{"formula": "LuOs2Ge2", "sg": "I4/mmm", "xc": "HSE06 hybrid DFT", "mean atomic volume [Å^3/atom]": 17.4}
{"formula": "Cr₂OSBr₂", "sg": "Pmmn", "case": "external pressure of 1 GPa", "xc": "r2SCAN+rVV10", "mean atomic volume [Å^3/atom]": 19.6}
{"formula": "Ba₂Ca₂Sb₂Se", "sg": "I4/mmm", "xc": "HSE06 hybrid DFT", "mean atomic volume [Å^3/atom]": 37.2}
{"formula": "V₂CrMo", "sg": "P4/mmm", "xc": "PET-OMat-S (machine-learned potential)", "mean atomic volume [Å^3/atom]": 13.5}
{"formula": "Pd₃PtCu₄", "sg": "Im3̄m", "xc": "DFT (PBEsol)", "mean atomic volume [Å^3/atom]": 13.0}
{"formula": "Cr₈Ir", "sg": "I4/mmm", "xc": "r2SCAN meta-GGA", "mean atomic volume [Å^3/atom]": 11.7}
{"formula": "thortveitite-type indium disilicate", "case": "under uniaxial strain of -0.8% in the [001] direction", "xc": "PET-OMAD-S (machine-learned potential)", "mean atomic volume [Å^3/atom]": 12.0, "lab value": "unstrained In2Si2O7 (C2/m): volume 11.89 Å³/atom (300 K, diffraction)"}
{"formula": "YbLa₂O₄I", "sg": "P4/mmm", "xc": "r2SCAN meta-GGA", "mean atomic volume [Å^3/atom]": 19.9}
{"formula": "NbAu6Ag", "sg": "C2/m", "xc": "SevenNet-l3i5 (machine-learned potential)", "mean atomic volume [Å^3/atom]": 18.0}
{"formula": "Ta₃W₁₃", "sg": "Amm2", "xc": "EAM (force field)", "mean atomic volume [Å^3/atom]": 16.2}
{"formula": "TaIr₂Al₅", "sg": "I4/mmm", "xc": "PET-OMat-S (machine-learned potential)", "mean atomic volume [Å^3/atom]": 15.1}
{"formula": "Co₂Pt₂NiAl", "sg": "C2/m", "case": "under uniaxial strain of -1.5% in the [001] direction", "xc": "DFT (PBEsol)", "mean atomic volume [Å^3/atom]": 12.4}